AM05 predicts that zinc-blende BP (F-43m) (-2.4% uniaxial strain along [001]) has an average volume per atom of 11 Å3/atom. When unstrained BP (F-43m) is measured, the volume is 11.77 Å³/atom (diffraction). PBEsol predicts that ZrAgAl (P-6m2) has an average volume per atom of 18 Å3/atom. r²SCAN gives Ca2ZnTe2S (Immm) an average volume per atom of 27 Å3/atom. PBEsol predicts that face-centered cubic palladium (-0.8% equibiaxial strain in (110)) has an average volume per atom of 14 Å3/atom. In experiments on unstrained Pd (Fm-3m), the volume is 14.71 Å³/atom (diffraction).